Calculated properties

crystal, space group, case, functional, remark, calculated energy band gap [eV], observed
ordered Ga0.5Al0.5N, -, "(11-20) thin film, about 8 Å thick", GLLB-SC, -, 4.32, -
Co1 Fe3 Ni2(010) surface, C2/m, 3.6 Å film, DFT-r2SCAN, -, 0.00, -
As2 Ga5 In1 P3 Sb1, Pm, -, PBE+SOC, -, 0.35, -
Ag1 S2 Sc1(11-20) surface, R3m, 7.4 Å film, DFT-HSE06, -, 2.78, -
ZnTe, F-43m, -, vdW-DF-cx, -, 1.27, band gap 2.3 eV (zincblende)
Al1 As6 Ga5 In2 N2, Cm, -, PBEsol0, -, 0.00, -
Mo2 Ta1(001) surface, Cmcm, 6.7 Å film, WC, -, 0.00, -
Nb1 Ni1 O4(001) surface, P2/c, 9.9 Å film, r²SCAN+rVV10, -, 0.57, -
antifluorite Mg2Ge, Fm-3m, -, DFT (LDA), doubtful: the gap is so narrow that the bands may be crossed or inverted, 0.13, band gap 0.74 eV (extrapolated to 0 K)
TiO2-II(010) surface, -, 8.4 Å film, DFT-r2SCAN, -, 3.00, "TiO2 (Pbcn): band gap 3.18 eV (powder, nanostructure, valence-loss EELS and UV-VIS diffuse reflectance)"
Hf2 O12 Sr4 Ti1 Zr1, P4/m, -, DFT-HSE06, -, 4.31, -
Hf1 Si1, C2/c, -, DFT-r2SCAN, -, 0.00, -